DFT results

the Bethe-Salpeter equation (on r2SCAN's bands) run on Na3TaO4 in No. 15, gap: G0W0 finished: S1 exciton binding energy (BSE) = 1.945 eV, first bright exciton energy above S1 = 209 meV, energy difference ΔE between the first non-dark singlet state and the lowest singlet state = 3 meV, total oscillator strength of the lowest bright exciton = 0.12 per nm³, oscillator strength f of the lowest-energy bright exciton, maximized over light polarization = 0.4 per nm³, energy of the lowest singlet exciton relative to the lowest triplet = 448.4 meV
HSE06 run on Rb7Au3W2O8 in No. 164 finished: calculated VBM–CBM gap = 2.0 eV
HSE06 run on PtTe2Br6 in P-1 finished: calculated lowest direct bandgap = 2.11 eV
r2SCAN+D4 run on CdGa2Ge2Te2Cl2 in No. 164 finished: calculated Kane energy at the minimum direct band gap = 1.93 eV, calculated offset of the absorption edge above Eg = 0.10 eV
DD-r2SCANH with spin-orbit coupling run on CdZnO2 in No. 122 finished: Eg^dir − Eg (DD-r2SCANH) = 0.00 eV
r2SCAN+rVV10 run on Na2AlBS4 in No. 5 finished: V/N = 19 Å^3/atom
HSE06 run on calcite-type ZnCO3 (remark: without LO-TO splitting) finished: ω_max(Γ) = 1459 cm⁻¹ [expt.: highest zone-centre phonon = 1408 cm⁻¹ (powder, Raman)]
r2SCAN+rVV10 run on RbLi4Sb4 in No. 71 finished: V/N = 24 Å^3/atom
r2SCAN run on TlNbO3 in Pm-3m finished: heavier-carrier mean m* = 0.51 mₑ
rev-vdW-DF2 run on WI4F2 in No. 139, no spin finished: density = 5.20 g/cc, DOS at the Fermi level = 0.319 per eV per atom
rev-vdW-DF2 run on Hg2PdF4 in No. 71 finished: V/N = 18 Å^3/atom
r2SCAN run on CsInTe2 in No. 119 finished: net magnetic moment μ = 0.0 μB/atom